Calculations on post-perovskite Fe$_2$O$_3$ in #63 ((010)-plane biaxial strain: +2.4%) with LDA yield a theoretical energy band gap of 0.00 eV. Experimentally, Fe2O3 (R-3c) has an optical gap of 2.15 eV (roughly, at room temperature, from the reflectance spectrum, on a powder). With r2SCAN, we obtain for TlCu$_7$O$_4$ in #12 a theoretical energy band gap of 0.82 eV. With TPSS, we obtain for CuAlOSe in P4/nmm (at 2 GPa) a theoretical energy band gap of 0.00 eV. Calculations on CsSnBiBr6 in P312 with HSE06 yield a theoretical energy band gap of 3.30 eV. With LDA (VWN), we obtain for UPt$_2$Si$_2$ in #139 a theoretical energy band gap of 0.00 eV. Measurements on UPt2Si2 (P4/nmm) find a band gap of 0 eV (a metal, no gap). With PBEsol+D3, we obtain for N in #63 (4.5 GPa) a theoretical energy band gap of 6.20 eV. Experimentally, N2 (Pa-3) has an optical gap of 8.5 eV (film, 6 K, VUV absorption). With OFR2, we obtain for Co4Cu3Pd in P-6m2 a theoretical energy band gap of 0.00 eV. Calculations on W2Co3Al in P4/mmm with HSE06 yield a theoretical energy band gap of 0.00 eV.